Simulation summary

With PBEsol, we obtain for a cadmium-on-gallium substitution in Sc₂InGaO₆ (scandium indium gallium oxide) (R3) (1/4 substitution) a substitutional energy of 3.9 eV.
Calculations on the (0001) surface of BaSr₄ intermetallic (R3̄m) (thickness t = 17.2 Å) with r2SCAN yield a surface energy γ of 0.4 J m⁻².
Calculations on Mg2Zn2SiGeS8 (C2/m) with HSE06 yield a theoretical max. energy gap near EF of 0.943 eV and a theoretical HOMO-LUMO energy gap ΔEHL of 0.943 eV.
With WC, we obtain for the (100) surface of LaScSi (lanthanum scandium silicide) (I4/mmm) (thickness t = 6.5 Å) a theoretical band gap of 0.0 eV.
With HSE06, we obtain for a sheet of MoSe2 an IP of 5.7 eV.
Calculations on the neutral tellurium vacancy in Mo₂S₂SeTe (P3m1) (supercell size: 24 atoms, reference: pure elements) with MS2 (remark: doubtful: it includes the strain energy of another functional's geometry) yield an E_form of 1.9 eV.
With PET-OMAD-S (machine-learned potential), we obtain for Ta₂TiVC₄ (tantalum titanium vanadium carbide) (C2/m) an atomic volume of 10 Å³/atom.
With PBEsol, we obtain for In₂SeS (Pmn2₁) a lattice constant a of 4.039 Å, a b lattice parameter of 10.88 Å, a unit cell dimension c of 4.434 Å, a density of 5.807 g/cm3, an avg. NN distance rNN of 2.581 Å and a min. internuclear distance of 2.514 Å.
With PBE, we obtain for GaAlPSb(112̄0) (P3m1) (thickness t = 4.1 Å) a CBM depth below vacuum of 3.8 eV.
Calculations on Hg2AlIn3Se8 (C2) with PBE+D3 yield a me* of 0.10 m_0.
With HSE06, we obtain for the (112̄0) surface of MgZnSe₂ (magnesium zinc selenide) (R3m) (thickness t = 10.2 Å) a CBM depth below vacuum of 3.3 eV.
Calculations on wurtzite GaAs(101̄0) (P6₃mc) (thickness t = 13.9 Å) with PBE+D3(BJ) yield a CBM depth below vacuum of 3.9 eV. When GaAs (F-43m) is measured, the electron affinity is 4.07 eV (300 K).
Calculations on Sn3SiO8 (R-3) with HSEsol yield a theoretical max. energy gap near EF of 2.870 eV and a theoretical HOMO-LUMO energy gap ΔEHL of 2.870 eV.
Calculations on the (0001) surface of covellite CuS (P63/mmc) (13.7 Å film) with BLYP yield a N(E) within ~0.2 eV of EF of 0.259 states/eV per atom.
Calculations on a neutral Ti vacancy (site 2 of 2) in Ti2N2ClBr (R3m) (24-atom cell) with PBE+D3(BJ) yield a mean outward relaxation of the nearest neighbours around the defect of 0.152 Å and a maximum atomic displacement in the host lattice of 0.190 Å.
Calculations on chalcopyrite MgSiAs₂ (I4̄2d) with r2SCAN yield a theoretical band gap of 1.5 eV. Measurements on it find a band gap of 1.83 eV.